Al8Cu3Pt [C222, #21] | rSCAN | N(E) within ~0.4 eV of EF: 0.350 states/eV per atom
24R-ZnS [R3m], +1% uniaxial strain along [0001] | PBEsol | average electron effective mass: 0.17 m₀ [experiment: unstrained ZnS (phase not stated): electron mass 0.28 m_e (300 K)]
Al4CuRh [I422, #97] | LDA (VWN) | theoretical E_gap: 0.0 eV
As2Ni [C2/c, #15], uniaxial strain ∥ [001]: +2% | PET-OMAD-S (machine-learned potential) | volume per atom: 17 Å3/atom [experiment: unstrained As2Ni (Pnnm): volume 16.29 Å³/atom (diffraction)]